Calculated properties

Q: What does r2SCAN+U give for Ga₂CoO₄ (Imma)?
A: The spin moment of Co is 2.59 μB.

Task: estimate the r2SCAN+rVV10 result for CoGa3 (P42/mnm).
Answer: spin moment of Co 0.00 μB

Task: estimate the PBE0 result for Heusler GaTiCo₂.
Answer: spin moment of Co 1.61 μB

Q: What does BLYP give for spinel Co₃O₄?
A: The spin moment of Co is 2.17 μB.
Experimentally, it has an ordered moment of 3.02 μB (normal spinel, for Co).

Q: What does revPBE give for Co2VGa (Fm-3m)?
A: The spin moment of Co is 0.97 μB and the spin moment of V is 0.16 μB.

Task: estimate the rVV10 result for rock salt CoO (Fm3̄m).
Answer: spin moment of Co 2.34 μB
Experiment gives it an ordered moment of 3.8 μB (NaCl type, for Co, extrapolated to 0 K).

Q: What does HSEsol give for Co2MnSn (Fm-3m)?
A: The spin moment of Co is 1.68 μB and the spin moment of Mn is 3.96 μB.
Measurements on it find an ordered moment of 0.75 μB (L2_1, for Co) and an ordered moment of 3.6 μB (L2_1, for Mn).

Task: estimate the r2SCAN0 result for Heusler MnCo₂Si (Fm3̄m).
Answer: spin moment of Co 1.72 μB and spin moment of Mn 3.88 μB
Measurements on MnCo2Si (Fm-3m) find an ordered moment of 0.75 μB (Heusler, for Co) and an ordered moment of 3.6 μB (L21, for Mn).

Q: What does r2SCANh give for L21 FeCo₂Si?
A: The spin moment of Co is 1.57 μB and the spin moment of Fe is 3.23 μB.
As measured, it has an ordered moment of 1.2 μB (L2_1 full Heusler, for Co, 300 K, XMCD at L2) and an ordered moment of 2.6 μB (L2_1 full Heusler, for Fe, 300 K, XMCD at L2).